RuIrNi2Al4 (space group R-3m)
functional: hybrid DFT (HSE06)
calculated band gap Eg: 0.00 eV

Ge2Mg6Sr (space group #123), As atom occupying a Ge lattice site (AsGe), 1/8 substitution
functional: DFT (r2SCAN)
electronic DOS in a window of about ±0.4 eV centered on the Fermi energy: 0.310 states/eV per atom

Ba2MgSr8 (space group #12)
functional: DFT-PBEsol
ΔEf: 0.02 eV atom⁻¹

ordered Sn0.25Ge0.75 (space group #44), (010) facet, film thickness: 13.7 Å, termination: H
functional: DFT (LDA)
work function φ: 4.26 eV

Ag3AuSe2 (space group #155), (10-10) facet, 6.3 Å thick layer
functional: DFT (r2SCAN)
calculated band gap Eg: 1.44 eV
observed: bulk Ag3AuSe2 (I4132): band gap = 0.9 eV (powder, diffuse reflectance)

Al2CdO6Sn (space group #146), neutral antisite Al on the Sn sublattice (AlSn), vs. pure elements, 40 atoms/cell
functional: DFT (LDA)
remark: doubtful: it includes the strain energy of another functional's geometry
defect formation energy: -1.10 eV

Zr2Ti3RuN6 (space group C2/m), (010) surface, 13.8 Å film
functional: r2SCAN+D3(BJ)
electronic DOS in a window of about ±0.2 eV centered on the Fermi energy: 0.599 states/eV per atom

Zr3Te2 (space group I4/mmm), Br substituting for Te, 1 in 10
functional: BEEF-vdW
electronic DOS in a window of about ±0.4 eV centered on the Fermi energy: 0.720 states/eV per atom